Computed values

LDA run on HfTiO4 (Pc) finished: formation energy from the elements = -3.73 eV atom⁻¹; vs lab value: HfTiO4 (orthorhombic alpha-PbO2 type, disordered, Pbcn): formation enthalpy -2034 kJ/mol (powder, 298 K, oxide-melt solution calorimetry with tabulated oxide enthalpies)
PBE run on hexagonal SnGe₃ (P6₃mc), uniaxially strained by -1.5% along [0001] finished: electronic density of states near the Fermi level (within about 0.2 eV) = 0.057 states/eV per atom, strain energy E_s = 2.148 meV/atom, uniaxial stress σ (positive in tension) = -1.662 GPa
PBE run on orthorhombic Pd₂CoMn (Pmmm), uniaxially strained by +0.5% along [001] finished: unit-cell parameter a = 2.769 Å, b lattice parameter = 3.720 Å, unit-cell edge length c = 5.490 Å, crystal density = 9.593 g/cm^3, mean nearest-neighbor separation = 2.686 Å, d_min(Mn–first shell) = 2.711 Å
PBEsol run on tetragonal TiCuRbN₂ (P4̄m2), uniaxially strained by -3% along [100] finished: hole effective mass (harmonic mean over directions) = 1.252 m_0, strain energy E_s = 7.067 meV/atom, uniaxial stress σ (positive in tension) = -4.481 GPa
SevenNet-l3i5+D3(BJ) (machine-learned potential) run on ScAlO3 (Cm), +2% biaxial strain in the (100) plane finished: volume = 11.3 Å^3/atom; vs lab value: unstrained ScAlO3 (Pnma): volume 9.30 Å³/atom (283 K, diffraction)
PBE+D3(BJ) run on wurtzite zinc(II) selenide finished: volume = 22.6 Å^3/atom; vs lab value: volume 22.39 Å³/atom (diffraction)
PET-MAD-S 1.6 (machine-learned potential) run on trigonal AlGaIn₂N₄ (P3m1) finished: volume = 13.2 Å^3/atom
r2SCAN+rVV10 run on orthorhombic BAs (boron arsenide) (Fmm2) finished: volume = 19.0 Å^3/atom; vs lab value: BAs (F-43m): volume 13.63 Å³/atom (diffraction)
PBEsol run on SnSi5C6 (Pm), +1.5% biaxial strain in the (001) plane finished: hole effective mass (harmonic mean over directions) = 0.547 m_0
PET-OMat-S (machine-learned potential) run on orthorhombic PtCo₂Fe (Pmm2) finished: volume = 12.4 Å^3/atom
rev-vdW-DF2 run on trigonal Hf₂SSe₃ (P3m1) finished: volume = 24.1 Å^3/atom
PET-MAD-S 1.6 (machine-learned potential) run on hexagonal ZnMg (P6̄m2), (0001) biaxial strain, ε_∥ = +1.5%, ε_⊥ = 0 (remark: without LO-TO splitting) finished: highest Γ-point phonon frequency = 251 1/cm
r2SCAN run on Be5Au (F-43m) finished: volume = 9.6 Å^3/atom; vs lab value: volume 9.44 Å³/atom (diffraction)
PBE+U run on rhombohedral Mn₂BiSbO₆ (R3), FM state finished: net magnetization = 0.80 μB/atom
PBE run on rhombohedral AgSbV₂O₆ (R3) finished: electronic density of states near the Fermi level (within about 0.2 eV) = 0.636 states/eV per atom, near-E_F spin polarization = 100 %, max. atomic spin moment m_s = 1.263 μB
MACE-MPA-0 (machine-learned potential) run on SnGeO2 (Pmn21) (remark: doubtful: it includes the strain energy of another functional's geometry) finished: formation energy from the elements = -1.28 eV atom⁻¹
LAK run on cubic strontium stannate finished: m_e* = 0.24 m_0
PET-OMAD-S (machine-learned potential) run on monoclinic AlGa₆Sb₂As₅ (Cm) finished: Voigt–Reuss–Hill shear modulus = 34.10 GPa, E_Hill = 85.60 GPa, Poisson's ratio (Hill) = 0.255, empirically predicted hardness H_V = 5.149 GPa, aggregate compressional wave velocity V_P = 4.470 km s⁻¹, transverse elastic wave velocity in the polycrystal = 2.563 km s⁻¹
PBE run on hexagonal HfN (hafnium mononitride) (P6₃/mmc), uniaxially strained by -1.6% along [0001] finished: unit-cell parameter a = 3.159 Å, unit-cell edge length c = 5.352 Å, crystal density = 13.82 g/cm^3, mean nearest-neighbor separation = 2.262 Å, d_min(Hf–first shell) = 2.262 Å, longest center-to-vertex distance in the Hf coordination polyhedron = 2.262 Å; vs lab value: unstrained HfN (Fm-3m): density 14 g/cm³ (theoretical density)
HSE06@PBE run on Sr2HfSnO6 (P4/m) finished: calculated minimum direct energy gap = 5.363 eV
PBEsol run on GaAl3N4 (P-43m) finished: m_e* = 0.44 m_0
PET-OMAD-S (machine-learned potential) run on HfW (Pm-3m), +2.4% biaxial strain in the (110) plane (remark: without LO-TO splitting) finished: highest Γ-point phonon frequency = 170 1/cm
rev-vdW-DF2 run on orthorhombic GeF₂ (germanium difluoride) (P2₁2₁2₁) finished: calculated minimum direct energy gap = 4.398 eV
SevenNet-l3i5 (machine-learned potential) run on orthorhombic AlInCdO₄ (Imma) (remark: without LO-TO splitting) finished: highest Γ-point phonon frequency = 635 1/cm
r2SCAN run on monoclinic Zn₄S₃Se (Pm) finished: d_min(S–first shell) = 2.321 Å, longest center-to-vertex distance in the S coordination polyhedron = 2.353 Å
CHGNet 0.3.0 (machine-learned potential) run on orthorhombic HgAg₂Sr (Cmcm), uniaxially strained by +2.4% along [001] finished: volume = 25.3 Å^3/atom
PBEsol run on orthorhombic CoAs₂ (cobalt diarsenide) (Pnnm) finished: volume = 15.1 Å^3/atom; vs lab value: CoAs2 (P21/c): volume 15.42 Å³/atom (diffraction)
PBE run on Pb2Nb2O7 (Fd-3m) finished: formation energy from the elements = -2.16 eV atom⁻¹
rSCAN run on monoclinic SnGeSi₂O₈ (Pm) (remark: doubtful: it includes the strain energy of another functional's geometry) finished: formation energy from the elements = -2.30 eV atom⁻¹
PBEsol run on CoPdSi2 (P21), +2% biaxial strain in the (100) plane finished: electronic density of states near the Fermi level (within about 0.2 eV) = 0.429 states/eV per atom, strain energy E_s = 7.126 meV/atom, mean biaxial stress (tension positive) = 4.605 GPa
PBE run on rhombohedral YAlO₃ (yttrium orthoaluminate) (R3̄c), (0001) biaxial strain, ε_∥ = +3%, ε_⊥ = 0 finished: mean nearest-neighbor separation = 2.020 Å, d_min(Y–first shell) = 2.283 Å, longest center-to-vertex distance in the Y coordination polyhedron = 2.283 Å
PBE run on marcasite-type ruthenium diarsenide, uniaxially strained by +1.5% along [010] finished: volume = 17.5 Å^3/atom; vs lab value: unstrained RuAs2 (Pnnm): volume 16.61 Å³/atom (diffraction)